Calculated properties

NaCl-type yttrium arsenide, in the unit cell of NpAs
functional: MACE-MPA-0 (machine-learned potential)
remark: without LO-TO splitting
maximum zone-center phonon frequency (no LO-TO splitting): 172 cm^-1

BaCa2MgSi2O8 (space group P-3m1)
functional: DFT-PBEsol
effective mass of electrons: 0.42 m0

Ag₂CuAl₂ (space group I4mm, tetragonal)
functional: vdW-DF-C09
density of states within about 0.2 eV of the Fermi energy: 0.298 states/eV per atom

LaCuSb₂O₇Cl (space group P4/mmm, tetragonal), under 3 GPa pressure
functional: PBEsol+SOC
net spin moment: 0.09 Bohr magnetons per atom

C₅FeO₅ (space group C2/c, monoclinic)
functional: r²SCAN+rVV10
cell length a: 11.45 Å
unit cell dimension b: 6.611 Å
lattice parameter c: 9.019 Å
mass per unit volume: 2.008 g/cm³
mean distance to the closest neighbouring atom: 1.201 Å
β (conventional cell): 108.4 °
experiment: a = 11.71, b = 6.8, c = 9.28 Å (X-ray diffraction, on the paper's own axes)

WMo₄C₃ (space group I4/mcm, tetragonal)
functional: DFT-r2SCAN
V/N: 11.7 Å^3/atom

ScNiGa (space group P-62m, hexagonal)
functional: DFT-PBEsol
remark: doubtful
density of states within about 0.2 eV of the Fermi energy: 0.731 states/eV per atom

RuAl2B2 (space group P4/mbm)
functional: DFT-HSE06
lowest optical phonon frequency at Γ (imaginary shown as negative): 145.7 cm^-1